| Formula | Space group | System | Functional | Remark | Result | experiment |
|---|---|---|---|---|---|---|
| PbCdTe2 | - | neutral Pb vacancy in a sheet, 36-atom cell | GGA-PBE | doubtful | WF 3.69 eV | - |
| trigonal ScGe2SbSe5 | P3m1, no. 156 | 2D sheet, 2-layer stack | rev-vdW-DF2 | doubtful | WF 4.22 eV | - |
| monoclinic lanthanum yttrium oxide | P2/m, no. 10 | neutral missing La atom, 30-atom cell, μ_i = μ_i(pure element) | r²SCAN | - | formation enthalpy 11.91 eV | - |
| rock-salt rubidium fluoride(001) surface | Fm-3m, no. 225 | slab thickness = 8.4 Å | HSE06@PBE | - | calculated smallest valence-to-conduction band gap at the same k-point 6.856 eV | bulk RbF (Fm-3m): band gap 10.4 eV |
| trigonal Si2CGe | P3m1, no. 156 | neutral missing Ge atom, 36-atom cell, μ_i = μ_i(pure element) | LDA | doubtful: it includes the strain energy of another functional's geometry | formation enthalpy -0.84 eV | - |
| rhombohedral W2Co3Ir | R-3m, no. 166 | - | PET-OMat-S (machine-learned potential) | - | formation energy per atom 0.02 eV per atom | - |
| trigonal MgZn5S3Te3 | P31m, no. 157 | - | r²SCAN | - | mean atomic volume 24.6 A^3/atom | - |
| HfZrNbN3 | I4mm | neutral Nb-on-Hf antisite, 30-atom cell, from the pure elements | GGA-PBEsol | - | formation enthalpy 1.61 eV | - |
| hexagonal iron palladium(11-20) surface | P-6m2, no. 187 | slab thickness = 5.4 Å | GGA-PBE | - | density of states within about 0.2 eV of the Fermi energy 0.806 states/eV per atom; spin polarisation in the vicinity of the Fermi level -60.16 %; max. atomic spin moment m_s 3.049 μ_B | - |
| tetragonal CuSnO2 | P4mm, no. 99 | - | GGA-PBEsol | doubtful: it includes the strain energy of another functional's geometry | formation energy per atom -0.81 eV per atom | - |
| orthorhombic PbCdSe2 | Pmn21, no. 31 | - | GGA-PBEsol | doubtful | electron effective mass m* 0.25 m_e | - |
| tetragonal WGeSi | I4mm, no. 107 | neutral Ge-on-Si antisite defect, 27-atom cell, μ_i = μ_i(pure element) | GGA-PBE | doubtful: it includes the strain energy of another functional's geometry | formation enthalpy 0.76 eV | - |
| fluorite-type PtSn2 | - | - | GGA-PBE | - | cell parameter a 6.555 Å | a = 6.439 Å (diffraction) |
| tetragonal Cd2HgZnTe4 | I-4, no. 82 | - | GGA-PBE | - | cell parameter a 6.518 Å; c-axis length 13.02 Å | - |
| trigonal Cr3TaCN3 | P3m1, no. 156 | - | GGA-PBEsol | - | density of states within about 0.4 eV of the Fermi energy 0.498 states/eV per atom | - |
| hexagonal Cu3Sn(0001) surface | P63/mmc, no. 194 | slab thickness = 6.5 Å | GGA-PBE | - | WF 4.51 eV | - |
| InGa3Se2S2 | P3m1 | Pb substituting for Ga (next to 1 Ga and 3 Se), 1 in 12 | PBE+D3(BJ) | doubtful: the moment doesn't fit the electron count, so bands are partly filled on this k-mesh | total spin moment m_s of the cell 0.556 μ_B; max. atomic spin moment m_s 0.111 μ_B | - |
| trigonal Hg3S2Te(11-20) surface | P3m1, no. 156 | slab thickness = 4.4 Å | GGA-PBE | - | specific surface energy 0.05 J/m^2 | - |
| monoclinic InGaO3 | Cm, no. 8 | neutral missing In atom (4-fold site), 30-atom simulation cell | GGA-PBE | - | total spin moment m_s of the cell 3 μ_B; max. atomic spin moment m_s 0.870 μ_B | - |
| hexagonal sodium antimonide | P63/mmc, no. 194 | - | WC | - | electron effective mass m* 0.07 m_e | - |
| cubic In3GaSb4 | P-43m, no. 215 | - | LDA | - | formation energy per atom -0.08 eV per atom | - |
| trigonal GeSSe | P3m1, no. 156 | 2D sheet, 4-layer stack | PBEsol+D3(BJ) | doubtful | WF 5.49 eV | - |
| InGaAl2N4 | I-4 | (100) surface, 6.8 Å film | r2SCAN+D3(BJ)-ATM | - | calculated band gap 0.44 eV | - |
| monoclinic InGaAl4P4As2 | C2, no. 5 | neutral missing Al atom (site 4 of 4), 48-atom cell, μ_i = μ_i(pure element) | GGA-PBEsol | - | formation enthalpy 4.35 eV | - |